Simulation summary

| formula | space group | system | method | result | observed |
|---|---|---|---|---|---|
| hexagonal BaF2 | - | at 12 GPa | DFT (PBEsol) | volume 14 Å³/atom | BaF2 (Fm-3m) at ambient pressure: volume = 19.86 Å³/atom (diffraction) |
| scandium mercury antimonide Sc2Hg3Sb4 | P-43m, #215 | +3.6% uniaxial strain along [110] | DFT (r2SCAN) | hole mass (harmonic mean over directions) 0.132 m_e; energy relative to the unstrained cell 4.829 meV/atom; uniaxial stress, positive in tension 1.388 GPa | - |